First-principles data

compound; space group; case; theory; remark; result; observed
IrSbAs; P21/c; temperature: 300; r²SCAN+rVV10; -; "lattice thermal conductivity in its best direction at 300 K by the Boltzmann equation in r2SCAN 26.53 W/(m K); mean lattice thermal conductivity with one isotope of each element at 300 K by the Boltzmann equation in r2SCAN 25.95 W/(m K); share of the heat-carrying phonons' scattering that is by four-phonon collisions at 300 K by the Boltzmann equation in r2SCAN 2.4 %; free path beyond which half of the heat is carried at 300 K by the Boltzmann equation in r2SCAN 132.1 nm; lattice thermal conductivity along a at 300 K by the Boltzmann equation in r2SCAN 25.32 W/(m K); lattice thermal conductivity along b at 300 K by the Boltzmann equation in r2SCAN 25.82 W/(m K)"; -
BeCdZn2P4; P21; -; r2SCAN; -; bulk modulus 74 GPa; -
HfTiC2; R-3m; -; G₀W₀@r²SCAN; -; "lifetime of electrons at 2 eV by G0W0 18.4 fs; inelastic mean free path of electrons at 2 eV by G0W0 9.2 nm; inelastic mean free path of electrons at 5 eV by G0W0 1.6 nm; lifetime of holes at 2 eV by G0W0 15.5 fs; inelastic mean free path of holes at 2 eV by G0W0 8.4 nm"; -
K2Sb; R-3m; no spin; r2SCAN; -; formation energy -0.6 eV per atom; -
BaPb3Dy2Ta2O12; P21; -; r2SCAN; -; formation energy -2.8 eV per atom; -
LaMgIO6; P312; temperature: 300; HSE06; -; lattice thermal conductivity along c at 300 K by the Boltzmann equation in HSE06 6.44 W/(m K); -
SnOF2; C2/c; -; r2SCAN; -; bulk modulus 41 GPa; -
MgZnAl2Sb2Te2; P21; -; r2SCAN; -; "density 4.41 g/cm³; energy above competing phases 34 meV/atom"; -
WMoSe4; P-6m2; carriers: holes; a model fitted to full electron-phonon transport (PBEsol, on bands fitted to HSE06's, with spin-orbit coupling); -; best power factor with holes, as a mean over directions, by a model fitted to full matrix elements 74 μW/(cm K²); -
Sc7O2N5; R-3m; -; r2SCAN; -; volume 11 Å³ per atom; -
Sc3Si5; P-62m; -; isotropic Eliashberg theory in r²SCAN; -; superconducting temperature by isotropic Eliashberg theory in r2SCAN 2.0 K; -
PaRuGe; P21/m; -; r2SCAN; -; net magnetic moment 0.0 μB per atom; -
GdNbO3; Pca21; -; HSE06; -; theoretical band gap 2.2 eV; -
SrLaNi2O6(100); Fm-3m; -; r2SCAN; -; surface energy 1.3 J/m²; -
NaGeTe2; P2/c; temperature: 600, bands: hse06, doping: 21; r²SCAN's bands fitted to HSE06's (with spin-orbit coupling); -; band gap of the bands used, in HSE06 with spin-orbit coupling, negative for an overlap 1.39 eV; -
Zr6AlO; R-3; -; anisotropic Eliashberg theory in r²SCAN; -; superconducting temperature by anisotropic Eliashberg theory in r2SCAN, with any correction for spin-orbit coupling 3.1 K; -
Ca2H2O; P-3m1; -; a calculation of effective masses (r²SCAN on HSE06's structure, without spin-orbit coupling); -; "density-of-states mass of the electrons 2.07 mₑ; density-of-states mass of the holes 0.65 mₑ; mean hole mass 0.65 mₑ; electrons' least distance to the next band, among the states near their edge 2.75 eV; electron mass in the lightest direction 0.84 mₑ; electron mass in the heaviest direction 0.87 mₑ"; -
InGa2N3; Imm2; -; HSE06; -; "theoretical least direct gap 1.86 eV; theoretical band gap with spin-orbit coupling 1.86 eV"; -
ReOs3B4; P-6m2; -; phonons alone in r²SCAN, at 300 K; -; mean free path of electrons at 300 K in r2SCAN 13.2 nm; -
pyrite-type MgTe2; Pa-3; temperature: 600, bands: hse06, doping: 21; Boltzmann transport at a constant relaxation time (r²SCAN's bands fitted to HSE06's, with spin-orbit coupling); -; "Seebeck coefficient with 10²¹ holes per cm³ at 600 K from the bands alone 93 μV/K; conductivity mass with 10²¹ holes per cm³ at 600 K 0.77 mₑ; complexity factor with 10²¹ holes per cm³ at 600 K 3.1; peak power factor with holes at 600 K for 10 fs 41.7 μW/(cm K²); peak power factor with holes at 600 K for 10 fs along the best axis 41.7 μW/(cm K²); ratio of the best axis's peak power factor with holes at 600 K to the worst axis's at that doping 1.0"; -
Be2B2O5; Imm2; temperature: 300; Boltzmann equation in r²SCAN; -; "mean lattice thermal conductivity in r2SCAN at 300 K 80.8 W/(m K); lattice thermal conductivity in its worst direction at 300 K by the Boltzmann equation in r2SCAN 46.08 W/(m K); ratio of the best direction's lattice thermal conductivity to the worst's at 300 K by the Boltzmann equation in r2SCAN 3.13; mean width of the phonons, as a share of their frequency, at 300 K by the Boltzmann equation in r2SCAN 0.50 %; share of the lattice thermal conductivity that is tunnelling between modes at 300 K by the Boltzmann equation in r2SCAN 1.00 %"; -
low-temperature 2H-BaMnO3; -; -; HSE06; -; volume 14 Å³ per atom; volume = 13.46 Å³/atom (diffraction)
ZnAl2GeSb4; Pmn21; -; Boltzmann equation in r²SCAN+rVV10; -; "share of the lattice thermal conductivity that is tunnelling between modes at 300 K by the Boltzmann equation in r2SCAN 0.39 %; ratio of the best direction's lattice thermal conductivity to the worst's at 300 K by the Boltzmann equation in r2SCAN 1.08; lattice thermal conductivity in its worst direction at 300 K by the Boltzmann equation in r2SCAN 21.58 W/(m K); mean width of the phonons, as a share of their frequency, at 300 K by the Boltzmann equation in r2SCAN 0.58 %; mean lattice thermal conductivity in r2SCAN with dispersion forces at 300 K 22.4 W/(m K)"; -
VOs3BeB7; P63mc; -; r2SCAN; -; resistivity at 300 K 17 μΩ cm; -
V2RuSi; F-43m; -; r2SCAN; -; volume 13 Å³ per atom; -
NiAs-type ScTe; -; -; r²SCAN+rVV10, for the best-conducting or the mean polarisation; above a zero of ε1 at 2.02 eV that is too damped to count; energy of the lowest plasmon for the best-conducting or the mean polarisation 7.66 eV; -
CaZnAlSbO6; P42/n; -; r²SCAN, harmonic; -; "lowest optical phonon at Γ (negative if imaginary) by r2SCAN 74 cm⁻¹; highest phonon at Γ without the LO shift by r2SCAN 748 cm⁻¹; lowest phonon among the waves that double the cell (negative if imaginary) by r2SCAN 74 cm⁻¹; most imaginary phonon (negative, or 0 if there is none) by r2SCAN 0 cm⁻¹; top of the phonon spectrum by r2SCAN 780 cm⁻¹; mean phonon frequency by r2SCAN 384 cm⁻¹"; -
HfW6O14; P3; -; r²SCAN+U; -; "shear modulus 133 GPa; Young's modulus 335 GPa"; -
Rh3Sn2Ge; P-6; -; r2SCAN; -; "density 9.30 g/cm³; energy above competing phases 71 meV/atom; cohesive energy 4.91 eV/atom; states at Fermi level 0.28 per eV per atom"; -
IrPdIn2; P4/mmm; -; r²SCAN+rVV10; -; bulk modulus 170 GPa; -
CuPt-ordered GaAlAs2; -; temperature: 300; Boltzmann equation in r²SCAN; -; "mean lattice thermal conductivity in r2SCAN at 300 K 42.9 W/(m K); lattice thermal conductivity in its worst direction at 300 K by the Boltzmann equation in r2SCAN 38.16 W/(m K); ratio of the best direction's lattice thermal conductivity to the worst's at 300 K by the Boltzmann equation in r2SCAN 1.18; mean width of the phonons, as a share of their frequency, at 300 K by the Boltzmann equation in r2SCAN 0.32 %; share of the lattice thermal conductivity that is tunnelling between modes at 300 K by the Boltzmann equation in r2SCAN 0.15 %"; Al0.5Ga0.5As (alloy, F-43m): thermal conductivity = 11 W/(m K) (alloy)
CrO(OH); Pmn21; -; r²SCAN+U; -; density 4.51 g/cm³; CrO(OH) (bracewellite, Pnma): density = 4.286 g/cm³ (X-ray density)